{"compound": "Mn3Fe2Si3 (manganese iron silicide)", "space_group": "P63/mcm", "system": "(10-12) facet", "method": "r²SCAN", "surface energy [J/m^2]": 1.91}
{"compound": "Ba2Ag2VF12 (barium silver vanadium fluoride)", "space_group": "P-1", "method": "r²SCAN+U", "B0 [GPa]": 42}
{"compound": "Th3OsC3 (thorium osmium carbide)", "space_group": "P4/mmm", "method": "r²SCAN", "B0 [GPa]": 153}
{"compound": "NaV2O4 (sodium vanadium oxide)", "space_group": "C2/c", "system": "start: r²SCAN+U", "method": "spin-polarised G₀W₀@r²SCAN+U", "energy of the lowest unoccupied d state above the CBM (G0W0 from r2SCAN+U) [eV]": 0.00}
{"compound": "Pb3Fe2F12 (lead iron fluoride)", "space_group": "P-1", "method": "PBEsol+DMFT at 600 K", "proportion of states on the magnetic ions at that gap's poorer edge [%]": 12}
{"compound": "CaMgSi", "space_group": "Pnma", "system": "(001) surface", "method": "r²SCAN", "surface energy [J/m^2]": 0.93}
{"compound": "wurtzite GaAs", "space_group": "P63mc", "expt.": "GaAs (F-43m): band gap 1.43 eV (bulk)", "method": "G₀W₀@HSE06", "minimum direct G0W0 band gap (HSE06 starting point) [eV]": 1.64, "smallest vertical gap relative to the band gap Eg, both from HSE06-based G₀W₀ [eV]": 0.00}
{"compound": "WAl6Ge (tungsten aluminum germanide)", "space_group": "P3", "system": "nonmagnetic calculation", "method": "r²SCAN", "E_form [eV atom⁻¹]": -0.05}
{"compound": "PbMn2O6", "space_group": "P-31m", "method": "r²SCAN+U", "maximum local moment m_max [μB]": 2.55, "saturation magnetization [T]": 0.00, "energetic preference for ferromagnetism over the lowest-lying alternative ordering [meV per magnetic atom]": -1}
{"compound": "Rb2SrBe2H8 (rubidium strontium beryllium hydride)", "space_group": "R-3m", "method": "r²SCAN", "remark": "the crystal is unstable", "reaction energy for H2 evolution [eV per molecule]": 0.70}
{"compound": "NbNi3", "space_group": "Pmmn", "expt.": "volume 12.32 Å³/atom (diffraction)", "method": "r²SCAN", "average volume per atom [Å³/atom]": 12.0}
{"compound": "Mg4VO5 (magnesium vanadium oxide)", "space_group": "I4/m", "method": "HSE06", "calculated minimum vertical gap between the valence and conduction bands [eV]": 3.25, "D_calc [g/cm^3]": 4.01, "energy relative to competing phases [meV/atom]": 8}
{"compound": "L21 Pd2MnIn", "method": "r²SCAN", "average volume per atom [Å³/atom]": 16.2}
{"compound": "Al2TeSe2", "space_group": "I41md", "method": "HSE06", "calculated VBM–CBM gap [eV]": 3.31}
{"compound": "Ge2Te3", "space_group": "C2/m", "method": "r²SCAN+rVV10", "elastic shear modulus [GPa]": 6, "Young's modulus (Y) [GPa]": 15}
{"compound": "MgHgTe2", "space_group": "I-42d", "method": "r²SCAN+rVV10", "E_form [eV atom⁻¹]": -0.58}
{"compound": "Zn2PI", "space_group": "I-42d", "method": "r²SCAN", "E_form [eV atom⁻¹]": -0.46}
{"compound": "(001)-oriented Cu3SiTe4 surface", "space_group": "I-42m", "method": "r²SCAN+rVV10", "surface energy [J/m^2]": 0.50}
{"compound": "CeNi2Sn2", "space_group": "P4/nmm", "method": "r²SCAN", "maximum local moment m_max [μB]": 0.96, "saturation magnetization [T]": 0.00, "magnitude of the spin polarization at the Fermi level [%]": 0.00, "energetic preference for ferromagnetism over the lowest-lying alternative ordering [meV per magnetic atom]": -9}
{"compound": "GdZnGaGe2 (gadolinium zinc gallium germanide)", "space_group": "P3m1", "method": "r²SCAN", "remark": "the magnetic order is undecided", "maximum local moment m_max [μB]": 7.03, "saturation magnetization [T]": 0.79, "magnitude of the spin polarization at the Fermi level [%]": 54, "energetic preference for ferromagnetism over the lowest-lying alternative ordering [meV per magnetic atom]": 1}
{"compound": "GaOF", "space_group": "Pnma", "method": "optB86b-vdW", "net spin moment [μ_B/atom]": 0.00}
{"compound": "LaGe (lanthanum germanide)", "space_group": "Pnma", "expt.": "LaGe (Cmcm): volume 26.46 Å³/atom (diffraction)", "method": "r²SCAN", "average volume per atom [Å³/atom]": 27.0}
{"compound": "HoMnSn2", "space_group": "P21/m", "method": "r²SCAN", "remark": "4f moments left out", "maximum local moment m_max [μB]": 3.62, "saturation magnetization [T]": 0.00, "magnitude of the spin polarization at the Fermi level [%]": 0.00, "energetic preference for ferromagnetism over the lowest-lying alternative ordering [meV per magnetic atom]": -38}
{"compound": "MnCuGa", "space_group": "P63/mmc", "system": "(10-13) surface", "method": "r²SCAN", "electron work function [eV]": 4.18}